We ran MACE-MPA-0 (machine-learned potential) on the (010) surface plane of Be-V-Mn compound BeVMn in Ama2 (t_film = 11.6 Å) and found that its surface energy γ is 2.6 J m-2.

When a selenium atom occupying a tellurium lattice site (Se_Te) in S2Te2WZr in P-6m2 (sublattice concentration 1/8) is calculated with SevenNet-0 (machine-learned potential) (remark: doubtful: it includes the strain energy of another functional's geometry), the substitutional energy is -0.6 eV.

We ran DFT (PBE) on barium calcium zinc nitride (BaCaZnN2) in Cmcm (remark: doubtful) and found that its electron effective mass m* is 0.38 m_e.

We ran DFT (PBE) on the (010) surface plane of Ta-W-Mo compound Ta2WMo2 in Fmmm (t_film = 4.6 Å) and found that its density of states N(E) averaged over approximately E_F ± 0.2 eV is 1.213 states/eV per atom.

We ran DFT (PBE) on the (001) surface plane of tetragonal barium peroxide in I4/mmm (t_film = 6.9 Å) and found that its calculated band gap is 2.4 eV.

When the Au-Cu-Sn compound Au2CuSn3 in R-3c is calculated with PET-OMAD-S (machine-learned potential), the elastic stiffness constant C44 is 28.21 GPa.

When a 2D slab of lead tin iodide (PbSnI6) in R3 (2-layer) is calculated with r²SCAN+D3(BJ), the electron affinity (EA) is 5.3 eV.

When Bi2Sb2SeTe5 in Cm is calculated with SevenNet-l3i5+D3(BJ) (machine-learned potential), the formation energy from the elements is -0.2 eV/atom.

When zinc-blende gallium(III) phosphide in F-43m is calculated with DFT (PBEsol), the volume is 20 Å³ per atom. When it is measured, the volume is 20.24 Å³/atom (diffraction).

When In in Im-3m is calculated with PBEsol+SOC, the density of states N(E) averaged over approximately E_F ± 0.2 eV is 0.470 states/eV per atom and the average Fermi velocity is 14.33 10⁵ m/s.

When a neutral oxygen vacancy (V_O) (site 1 of 4) in silicon dioxide in P21 (36-atom host supercell, O-rich regime) is calculated with DFT (PBEsol) (remark: doubtful), the energy of formation is 5.1 eV.

When a 2D slab of niobium diselenide in P63/mmc (number of layers: 1) is calculated with DFT-LDA, the vacuum work function is 5.8 eV. Experiment gives NbSe2 (P63/mmc) a work function of 5.9 eV.

We ran DFT (PBE) on manganese iron germanide (MnFeGe2) in P21 and found that its min. internuclear distance is 2.365 Å.

We ran PET-OMAD-S+D3(BJ) (machine-learned potential) on a sheet of BP and found that its in-plane ⟨Y_2D⟩ is 130.8 N/m.

We ran SevenNet-l3i5 (machine-learned potential) on pyrochlore lanthanum zirconate and found that its formation energy from the elements is -3.5 eV/atom. In the lab, La2Zr2O7 (Fd-3m) shows a formation enthalpy of -4102 kJ/mol, or -3.865 eV/atom (powder, 298 K, high-temperature oxide melt drop solution calorimetry).

When LaYAl2O6 in R32 is calculated with HSE06@PBE, the calculated largest gap near E_F is 6.688 eV and the calculated electronic gap between occupied and empty levels is 6.688 eV.

We ran DFT (PBE) on the (001) surface of Si in Ia-3 (6.7 Å film, hydrogen-capped) and found that its electron affinity (EA) is 3.7 eV.

When neutral silicon on the cobalt site (Si_Co) in cobalt nickel silicide (Co2NiSi6) in P-3m1 (36-atom simulation cell) is calculated with DFT (PBE), the density of states N(E) averaged over approximately E_F ± 0.4 eV is 0.222 states/eV per atom.

We ran PET-OMAD-S+D3(BJ) (machine-learned potential) on a sheet of CdCl2 in P-4m2 (4 layers) and found that its cleavage energy E_cl is 0.3 J m-2.

We ran DFT (PBE) on the (0001) surface plane of β-silicon nitride (t_film = 4.4 Å) and found that its ⟨d_NN⟩ is 1.675 Å, its extent of the slab's atomic coordinates along the surface normal is 3.612 Å and its min. internuclear distance is 1.616 Å.

When NiAs-type nickel bismuthide is calculated with DFT (PBEsol), the cell length a is 4.098 Å and the cell parameter along the c axis is 5.182 Å. In experiments on NiBi (P63/mmc), a = 4.07, c = 5.34 Å (NiAs type, 55 at% Ni).

When the (100) surface plane of thallium cadmium tin telluride (Tl2CdSnTe4) in I-42m (t_film = 4.3 Å) is calculated with r²SCAN+rVV10, the calculated band gap is 0.9 eV.

When a (100) film of SrSnP (about 9 Å thick (on the ordered crystal's own axes)) is calculated with r2SCAN meta-GGA, the density of states N(E) averaged over approximately E_F ± 0.2 eV is 0.328 states/eV per atom.

We ran DFT (PBEsol) on GeHfO8SiZr in I-4 and found that its calculated density is 6.896 g/cc, its ⟨d_NN⟩ is 1.788 Å, its cell length a is 4.792 Å, its cell parameter along the c axis is 10.46 Å, its mean interatomic distance between zirconium and its 8 nearest neighbouring atoms is 2.201 Å and its mean interatomic distance between hafnium and its 8 nearest neighbouring atoms is 2.176 Å.